tetragonal perovskite TiPbO₃, +1.5% isotropic strain within the (110) plane; MACE-MPA-0 (machine-learned potential) (remark: doubtful: it relaxed to a cell whose proportions differ from the given one's by over 8%); volume per atom: 14.8 Å³/atom; vs lab value: unstrained TiPbO3 (P4mm): volume = 12.68 Å³/atom (298 K, diffraction)
Cu₄CoFeTa₂ (space group Cmmm); EAM (force field); volume per atom: 12.6 Å³/atom
RhSn2 (space group I4/mcm); TM; volume per atom: 19.3 Å³/atom; vs lab value: volume = 19.25 Å³/atom (diffraction)
VTi₄ZrN₆ (space group R3); PET-OMat-S (machine-learned potential); volume per atom: 9.9 Å³/atom
Ti (space group P6/mmm), -0.75% strain applied along the [0001] axis; HSE06; volume per atom: 16.8 Å³/atom; vs lab value: unstrained Ti (P63/mmc): volume = 17.64 Å³/atom (diffraction)
GaHf₂N (space group P6₃/mmc); r²SCAN; volume per atom: 15.4 Å³/atom
In₂MgGeN₄ (space group I4̄2m); OFR2; volume per atom: 13.6 Å³/atom
YAgSi (space group P63mc); LDA; volume per atom: 19.2 Å³/atom
ZnSnAs2 (space group R3m); PBEsol; volume per atom: 24.9 Å³/atom; vs lab value: ZnSnAs2 (I-42d): volume = 25.04 Å³/atom (diffraction)
CaSrNI (space group P3̄m1), -1% isotropic strain within the (0001) plane; r²SCAN+SOC; volume per atom: 24.5 Å³/atom
Sn₃In₅Ni₄ (space group P4̄3m); SCAN; volume per atom: 19.2 Å³/atom
CuPdLa₂Ge₂ (space group P6̄m2), +2.4% strain applied along the [11̄00] axis; HISS; volume per atom: 22.9 Å³/atom
Zr₃ScGe₂ (space group P4̄m2); MS0; volume per atom: 19.9 Å³/atom
ordered Hg₀.₂Zn₀.₈Te (space group I4̄m2); PBEsol; volume per atom: 29.1 Å³/atom
SnAgPd₂ (space group Fm3̄m); PBEsol; volume per atom: 16.3 Å³/atom
Cu2SnBr6 (space group R-3), at 8 GPa; LDA+U; volume per atom: 20.2 Å³/atom